K3PS4 (Pnma): theory against experiment

Volume: expt.: 26.93 Å³/atom (diffraction) | calculated: r2SCAN+rVV10 26.33 Å³/atom; r2SCAN 27.2 Å³/atom